1T-titanium(IV) selenide (P-3m1, #164), +0.5% (0001) biaxial strain | vdW-DF-cx (remark: without LO-TO splitting) | highest zone-center phonon 291 cm⁻¹
monoclinic TaVO4 (P21, #4) | MACE-MPA-0 (machine-learned potential) (remark: without LO-TO splitting) | highest zone-center phonon 752 cm⁻¹
boron antimonide (BSb), free-standing 2D crystal | PET-OMat-S (machine-learned potential) (remark: without LO-TO splitting) | highest zone-center phonon 695 cm⁻¹
carbon (C), free-standing 2D crystal | r²SCAN (remark: without LO-TO splitting) | highest zone-center phonon 1603 cm⁻¹
3C-carborundum | Tersoff (force field) (remark: without LO-TO splitting) | highest zone-center phonon 974 cm⁻¹; vs experimental value: highest zone-centre phonon = 797.5 cm⁻¹ (3C (zinc blende), 292 K, FTIR reflectance)
HgS (P63mc), +2.25% biaxial strain in the (0001) plane | Stillinger-Weber (force field) (remark: without LO-TO splitting) | highest zone-center phonon 341 cm⁻¹; vs experimental value: unstrained HgS (cinnabar, P3121): highest zone-centre phonon = 347.6 cm⁻¹ (powder, Raman spectroscopy)
tetragonal ZrHfC2 (P4/mmm, #123), -3% uniaxial deformation along [100] | GGA-PBE (remark: without LO-TO splitting) | highest zone-center phonon 549 cm⁻¹
rhombohedral Zr3Si3N8 (R-3m, #166) | GGA-PBEsol (remark: without LO-TO splitting) | highest zone-center phonon 876 cm⁻¹
rhombohedral Sn2GeSi (R3m, #160) | PET-MAD-S 1.6 (machine-learned potential) (remark: without LO-TO splitting) | highest zone-center phonon 335 cm⁻¹
AlPt3 (Pm-3m) | optB88-vdW (remark: without LO-TO splitting) | highest zone-center phonon 205 cm⁻¹
orthorhombic Al4PAs2Sb (Pmm2, #25) | PET-OMat-S (machine-learned potential) (remark: without LO-TO splitting) | highest zone-center phonon 405 cm⁻¹
rhombohedral AlNi2Co (R-3m, #166) | PET-OMat-S (machine-learned potential) (remark: without LO-TO splitting) | highest zone-center phonon 351 cm⁻¹
L10 MnGa (P4/mmm), at 3 GPa | GGA-PBE (remark: without LO-TO splitting) | highest zone-center phonon 269 cm⁻¹
monoclinic platinum diphosphide (PtP2) (C2/c, #15) | GGA-PBEsol (remark: without LO-TO splitting) | highest zone-center phonon 483 cm⁻¹
GeBiSbS4 (I-4m2) | PET-OMat-S (machine-learned potential) (remark: without LO-TO splitting) | highest zone-center phonon 228 cm⁻¹
TaNbC2 (Cm) | PET-MAD-S 1.6 (machine-learned potential) (remark: without LO-TO splitting) | highest zone-center phonon 620 cm⁻¹
trigonal palladium ditelluride (PdTe2) (P-3m1, #164), +1.12% shear, axes [1-100] and [0001] | PET-OMAD-S (machine-learned potential) (remark: without LO-TO splitting) | highest zone-center phonon 180 cm⁻¹
Ga2AlAs2Sb (Cm) | PET-MAD-S 1.6 (machine-learned potential) (remark: without LO-TO splitting) | highest zone-center phonon 365 cm⁻¹
rhombohedral GaScMgO4 (R3m, #160) | MACE-MPA-0+D3(BJ) (machine-learned potential) (remark: without LO-TO splitting) | highest zone-center phonon 634 cm⁻¹
cubic AlIr2Mg (Fm-3m, #225), cell parameters taken from MgIr2Si | PET-OMat-S (machine-learned potential) (remark: without LO-TO splitting) | highest zone-center phonon 375 cm⁻¹
orthorhombic WCdPb2O6 (Imm2, #44) | SevenNet-0 (machine-learned potential) (remark: without LO-TO splitting) | highest zone-center phonon 790 cm⁻¹
orthorhombic InNiAu2 (Pmmm, #47) | PET-OMat-S (machine-learned potential) (remark: without LO-TO splitting) | highest zone-center phonon 163 cm⁻¹
tetragonal ThP2 (P4/nmm, #129) | MACE-MPA-0 (machine-learned potential) (remark: without LO-TO splitting) | highest zone-center phonon 286 cm⁻¹
SiSn (P63mc) | r²SCAN (remark: without LO-TO splitting) | highest zone-center phonon 349 cm⁻¹
tetragonal SnZrSe4 (I-4, #82) | SevenNet-0 (machine-learned potential) (remark: without LO-TO splitting) | highest zone-center phonon 234 cm⁻¹
rhombohedral Cd2MnDy4Li (R-3m, #166) | SevenNet-l3i5 (machine-learned potential) (remark: without LO-TO splitting) | highest zone-center phonon 214 cm⁻¹
platinum disulphide (PtS2), free-standing 2D crystal, ε_biax = +4.8% in plane | PET-MAD-S 1.6+D3(BJ) (machine-learned potential) (remark: without LO-TO splitting) | highest zone-center phonon 322 cm⁻¹
RbCs4I3Br2 (P4/mmm) | PET-MAD-S 1.6+D3(BJ) (machine-learned potential) (remark: without LO-TO splitting) | highest zone-center phonon 104 cm⁻¹
cubic TaAlMg2O6 (Fm-3m, #225) | AM05 (remark: without LO-TO splitting) | highest zone-center phonon 958 cm⁻¹
orthorhombic Hf2CSi (Pmmn, #59) | PET-OMat-S (machine-learned potential) (remark: without LO-TO splitting) | highest zone-center phonon 594 cm⁻¹
cotunnite-type plumbous bromide (Pnma, #62) | GGA-PBEsol (remark: without LO-TO splitting) | highest zone-center phonon 145 cm⁻¹
K4CdP2 (R-3m), +1.6% uniaxial strain along [11-20] | r²SCAN (remark: without LO-TO splitting) | highest zone-center phonon 345 cm⁻¹; vs experimental value: unstrained K4CdP2 (R-3m): highest zone-centre phonon = 355 cm⁻¹ (powder, far-infrared absorption)